DFT results

formula; space group; method; remark; magnetic moment [μB per atom]; observed
trigonal AlGeSe3; No. 162; r2SCAN+D4; -; 0.0; -
double perovskite Sr2ZnTeO6; No. 87; DFT-r2SCAN; -; 0.0; -
tetragonal Ta5Se2; No. 139; vdW-DF3-opt2; -; 0.0; -
sillenite-type Bi12GeO20; -; r2SCAN+rVV10; -; 0.0; -
Cu3Au-type Mn3Sb; -; DFT-r2SCAN; -; 0.8; -
Sr24Hf3WO32; P4/mmm; DFT-r2SCAN; the magnetic order is undecided; 0.0; -
Co2CrGa; Fm-3m; DFT-r2SCAN; -; 0.8; saturation moment per atom 0.7525 μB
CaLa2PtO6; P21/c; r2SCAN+rVV10; -; 0.0; -
tetragonal LaAgSb2; No. 129; r2SCAN+rVV10; -; 0.0; -
Rh5Sn; Cmmm; DFT-r2SCAN; -; 0.0; -
orthorhombic InGaS3; No. 36; r2SCAN+rVV10; -; 0.0; -
CeRhCd; P-62m; DFT-r2SCAN; the magnetic order is undecided; 0.3; -
orthorhombic Li3MgPt2; No. 25; r2SCAN+rVV10; -; 0.0; -
tetragonal CaGaN; No. 129; DFT-PBEsol; -; 0.0; -
trigonal KAg3Mn(CN)6; No. 149; DFT-r2SCAN; -; 0.0; -
orthorhombic CsCaBr3; No. 62; r2SCAN+rVV10; -; 0.0; -
tetragonal Sc6Co5; No. 139; DFT-PBEsol; the magnetic order is undecided; 0.1; -
monoclinic NdSe2; No. 14; r2SCAN+rVV10; 4f moments left out; 0.0; -
orthorhombic ZnSb; Pbca; r2SCANh; -; 0.0; -
orthorhombic CaCuIn3; No. 62; r2SCAN+rVV10; -; 0.0; -
orthorhombic MnRhBi3; No. 65; DFT-r2SCAN; -; 0.0; -
Mn2Sc2O7; Fd-3m; DFT-r2SCAN; -; 0.5; -
triclinic Ho2CuSi4O12; No. 2; DFT-r2SCAN; "4f moments left out; the magnetic order is undecided"; 0.1; -
tetragonal Ba2Zn3Ge5; No. 115; DFT-r2SCAN; -; 0.0; -
trigonal Ca2Ga2Se2S3; No. 164; DFT-HSE06; -; 0.0; -
hexagonal CaNi3Al2; No. 191; DFT-r2SCAN; -; 0.0; -
trigonal SrY; No. 164; DFT-r2SCAN; -; 0.4; -
Rh17S15; Pm-3m; DFT-r2SCAN; -; 0.0; -
monoclinic NpSe3; No. 11; r2SCAN+rVV10; the magnetic order is undecided; 0.0; -
cubic Ni2ZnSi; No. 225; DFT-r2SCAN; -; 0.0; -
monoclinic Ga8ZrGe3Br32; No. 12; HSE06+D3; the magnetic order is undecided; 0.0; -
orthorhombic HfZr5N3; No. 65; DFT-r2SCAN; -; 0.0; -